First-principles data

At the hybrid DFT (HSE06) level, W6CoPtNi4 (space group Amm2) (-1.5% biaxial strain in the (100) plane) shows a density of states within about 0.4 eV of the Fermi level of 0.508 states/eV per atom, an energy relative to the unstrained cell of 12.38 meV/atom and a mean in-plane stress, positive in tension of -10.18 GPa.
According to DFT (r2SCAN), NaYCo$_{4}$O$_{8}$ (space group F$\bar{4}$3m) (-2% (001) biaxial strain) has an energy relative to the unstrained cell of 2.530 meV/atom and a mean in-plane stress, positive in tension of -1.906 GPa.
According to DFT (r2SCAN), D03 Fe$_{3}$Ge (+1% (110) biaxial strain) has a net moment of 1.70 μB per atom. In the lab, unstrained Fe3Ge (Fm-3m) shows a saturation moment per atom of 1.323 μB (saturation magnetisation).
According to WC, Cs3MoO3H3 (space group R3) (+2% uniaxial strain along [1-100]) (remark: doubtful: the cell's symmetry or starting geometry may have kept it from a lower structure) has a mean electron mass of 1.03 electron masses.
At the hybrid DFT (HSE06) level, LuAgS$_{2}$ (space group I4$_{1}$md) shows a lattice constant a of 5.347 Å, a lattice constant c of 11.94 Å, a density of 6.750 g/cm³, a mean distance to the nearest neighbour of 2.672 Å, a shortest distance from Lu to its first shell of neighbours of 2.664 Å and a longest distance from Lu to its first shell of neighbours of 2.719 Å.
At the DFT (r2SCAN) level, La$_{4}$AlSbSe$_{2}$ (space group P2/m) shows a density of states within about 0.2 eV of the Fermi level of 0.388 states/eV per atom, a shear modulus (Hill average) of 29.27 GPa, a Young's modulus (Hill average) of 74.92 GPa, a Poisson's ratio (Hill average) of 0.280, a longitudinal speed of sound in a polycrystal of 4.107 km/s and a transverse speed of sound in a polycrystal of 2.271 km/s.
At the DFT-PBEsol level, L12 Au$_{3}$Cu (remark: doubtful) shows a density of states within about 0.2 eV of the Fermi level of 0.319 states/eV per atom.
According to DFT-PBEsol, Nb$_{4}$Fe$_{5}$Ge (space group P4/mmm) has a reflectance at 589 nm of 60.87 %, a refractive index at 589 nm of 4.100, an extinction coefficient at 589 nm of 3.988, a refractive index at 193 nm of 1.052 and an extinction coefficient at 193 nm of 2.749.
According to DFT (r2SCAN), ScFe$_{2}$Ga$_{4}$ (space group I4/mmm) (remark: doubtful: it includes the strain energy of another functional's geometry) has an energy of formation of -0.28 eV per atom.
At the PBEsol+SOC level, CoFe$_{7}$ (space group Fm$\bar{3}$m) shows a density of states within about 0.2 eV of the Fermi level of 1.278 states/eV per atom, a largest spin moment on one atom of 2.580 μB and a largest orbital moment on one atom, in size of 0.115 μB.
At the LAK level, Fe$_{2}$Si$_{8}$As$_{3}$P$_{5}$ (space group P1) (ordered P1 structure with 42% unlike-atom pairs) (remark: doubtful: it includes the strain energy of another functional's geometry) shows an energy relative to the P1 order with 58% unlike pairs of -0.436 meV/atom.
According to AM05, Cr$_{4}$Mo$_{3}$ (space group C2/m) has a reflectance at 589 nm of 66.96 %, a refractive index at 589 nm of 3.966, an extinction coefficient at 589 nm of 4.833, a refractive index at 193 nm of 0.786 and an extinction coefficient at 193 nm of 2.859.